Computed values

Crystal & Space group & System & Method & Result & expt. \\
\hline
Hf2NbAlC4 & Pmmm & - & SevenNet-l3i5 (machine-learned potential) & min. optical phonon freq. at Γ (imag. as negative) -75.65 cm^-1 & - \\
monoclinic bismuth selenide bromide (BiSeBr) & P2$_1$/m & constrained to the BiTeBr lattice & rVV10 & min. optical phonon freq. at Γ (imag. as negative) 28.87 cm^-1 & - \\
M-type lutetium orthotantalate & C2/c & under biaxial strain of -1.6% in the (001) plane & r2SCAN & min. optical phonon freq. at Γ (imag. as negative) 112.2 cm^-1; direction-averaged optical dielectric constant 4.453; direction-averaged n(0) 2.110 & unstrained LuTaO4 (M'-type fergusonite, P2/a, P2/c): electronic permittivity 4.18 (ceramic, 300 K, infrared reflectivity fit) \\
tetragonal Hf$_2$Al & I4/mcm & constrained to the Hf$_2$Si lattice & HSE06 & min. optical phonon freq. at Γ (imag. as negative) 93.85 cm^-1 & - \\
orthorhombic CsCuSe & Cmcm & +1.2% [100] uniaxial strain & optPBE-vdW & min. optical phonon freq. at Γ (imag. as negative) 21.25 cm^-1 & - \\
FeSi-type ruthenium monosilicide & P2$_1$3 & under biaxial strain of -1% in the (111) plane & GAM & min. optical phonon freq. at Γ (imag. as negative) 184.7 cm^-1 & - \\
monoclinic Rb$_2$CaCd$_2$Te$_4$ & C2/m & - & PBEsol & min. optical phonon freq. at Γ (imag. as negative) 39.73 cm^-1; direction-averaged optical dielectric constant 6.208; direction-averaged n(0) 2.492 & - \\
layered hexagonal MgMoN$_2$ & - & - & PBEsol & min. optical phonon freq. at Γ (imag. as negative) 121.6 cm^-1; direction-averaged optical dielectric constant 11.51; direction-averaged n(0) 3.393 & - \\